According to r2SCAN+rVV10, ClGaTe [Cmc2$_1$] has a cell volume per atom of 28.7 Å³ per atom. When ClGaTe (Pnnm) is measured, the volume is 28.80 Å³/atom (diffraction).
According to r²SCAN, As$_2$In$_4$Se$_3$ [Imm2] has a cell volume per atom of 29.8 Å³ per atom.
According to r²SCAN, anticotunnite Na$_2$S has a cell volume per atom of 21.1 Å³ per atom. As measured, Na2S (Fm-3m) has a volume of 23.39 Å³/atom (diffraction).
According to r2SCAN+rVV10, F$_6$MgSn [R-3] has a cell volume per atom of 12.7 Å³ per atom.
According to r²SCAN, Bi2InO4Br [P4/mmm] has a cell volume per atom of 16.9 Å³ per atom.
According to r²SCAN, F$_3$Rh [R-3c] has a cell volume per atom of 11.7 Å³ per atom. In the lab, it shows a volume of 11.64 Å³/atom (diffraction).
According to r²SCAN, Bi$_3$F$_{12}$KNa$_2$ [P3] has a cell volume per atom of 13.7 Å³ per atom.
At the r²SCAN level, ScPtSn [Pnma] shows a cell volume per atom of 19.9 Å³ per atom. Experimentally, ScPtSn (P-62c) has a volume of 19.13 Å³/atom (diffraction).
According to r²SCAN, N$_2$NaNi$_2$Sr [Pmmm] has a cell volume per atom of 16.0 Å³ per atom.
According to r²SCAN, BiBrO$_2$Pb [I4mm] has a cell volume per atom of 20.8 Å³ per atom.
At the r2SCAN+rVV10 level, TaNbTe2I2 [C2/m] shows a cell volume per atom of 29.0 Å³ per atom.
According to r2SCAN+rVV10, Be$_3$BrNa$_4$P$_3$ [P-6m2] has a cell volume per atom of 21.0 Å³ per atom.
According to r2SCAN+rVV10, RbSb$_2$Te$_4$Tl [R-3m] has a cell volume per atom of 35.1 Å³ per atom.
According to r2SCAN+rVV10, BiPd$_5$RbS$_2$ [P4/mmm] has a cell volume per atom of 19.4 Å³ per atom.
At the r²SCAN level, Y5Si3 [P63/mcm] shows a cell volume per atom of 24.8 Å³ per atom.
At the r²SCAN level, La$_4$NiTl$_{12}$ [Im-3m] shows a cell volume per atom of 27.3 Å³ per atom.